Al2CoRu (space group I4/mmm, #139) by SCAN → atomic volume 12 Å^3/atom
Bi3In4P (space group Amm2, #38) by DFT (PBE) → theoretical band gap 0.0 eV
Al2GaO6Sc (space group R3, #146), biaxial ε_∥ = -1.5%, (0001) plane by DFT (PBEsol) → theoretical band gap 4.9 eV
MgS6Se2Zn7 (space group P3m1, #156), biaxial ε_∥ = -3%, (0001) plane by DFT (PBEsol) → harmonic average of the effective mass of holes over crystal directions 0.383 m_0, elastic strain energy 17.49 meV/atom, mean in-plane stress σ_∥ (positive = tensile) -4.604 GPa
HfO8Zr3 (space group Pmm2, #25), ε_[001] = +1.2%, uniaxial by HSE06@PBE → theoretical direct gap E_g,dir 6.306 eV
orthorhombic perovskite O3SrZr (space group Pnma, #62), ε_[010] = -0.75%, uniaxial by DFT (PBEsol) → elastic strain energy 0.602 meV/atom, σ_uniaxial (tensile > 0) -1.820 GPa
CGe3Si3Sn (space group Cm, #8) by PET-MAD-S 1.6 (machine-learned potential) (remark: without LO-TO splitting) → highest-frequency Γ mode without LO–TO splitting 701 cm-1
IrCoAl2 (space group P4/mmm), +2% uniaxial strain along [110], other dimensions held by rSCAN → theoretical band gap 0.0 eV
WPtS4 (space group I-4) by DFT (PBE) → atomic volume 28 Å^3/atom
cubic BiFeO3 by DFT (PBEsol) → electronic DOS in a window of about ±0.2 eV centered on the Fermi energy 0.515 states/eV per atom, spin polarisation near the Fermi level -60.35 %, maximum site-projected spin moment 2.478 μB [expt.: BiFeO3 (R3c): ordered moment = 3.9 μB (for Fe, give or take 0.2, including the spin that spreads onto neighbouring oxygen, at 5 K, by inelastic neutron scattering, on a single crystal)]
SnSi5C6 (space group P3m1) by r2SCAN meta-GGA (remark: without LO-TO splitting) → highest-frequency Γ mode without LO–TO splitting 954 cm-1
S6Sn2Zr, free-standing 2D crystal by optB86b-vdW → ionization potential 6.7 eV
Si6Ta2Ti (space group C222, #21), -3% strain along [010], no Poisson relaxation by PW91 → theoretical band gap 0.0 eV
AlN2Sc (space group P4/mmm, #123), +2% strain along [100], no Poisson relaxation by B3LYP → theoretical direct gap E_g,dir 2.251 eV
Mo2S3Se, free-standing 2D crystal by HSE06@PBE → ionization potential 5.8 eV
La3Pb (space group Pm-3m) by PBE+rVV10L → frequency of the lowest Γ-point optical mode (negative values denote imaginary frequencies) 72.22 cm-1
Mn4S2SeTe (space group P-6m2, #187) by DFT (PBE) (remark: not the ground state) → net magnetization 1.9 μB per atom
Zn2HfSnO6 (space group R3), +1.6% biaxial strain in the (11-20) plane, other dimensions held by DFT (PBEsol) → CBM effective mass 0.28 m_0
GeTe2Zn (space group P4/mmm, #123) by DFT (PBE) → atomic volume 26 Å^3/atom
HfO2 (space group Pca2_1, #29), ε_[010] = -0.8%, uniaxial by vdW-DF → elastic strain energy 0.704 meV/atom, σ_uniaxial (tensile > 0) -2.415 GPa
layered perovskite MoO4Sr2 (space group I4/mmm, #139), [001], [100] shear strain component = +4.5% by PET-OMat-S (machine-learned potential) → elastic strain energy 5.289 meV/atom, τ 2.511 GPa
δ-NNb by PW91 → E_form -1.0 eV atom⁻¹ [expt.: NNb (phase not stated): formation enthalpy = -59 kcal/mol (298 K)]
InCuO (space group C2/m) by SevenNet-l3i5 (machine-learned potential) → atomic volume 17 Å^3/atom
graphite (C) (space group P6_3/mmc, #194) by DFT-LDA → frequency of the lowest Γ-point optical mode (negative values denote imaginary frequencies) 45.63 cm-1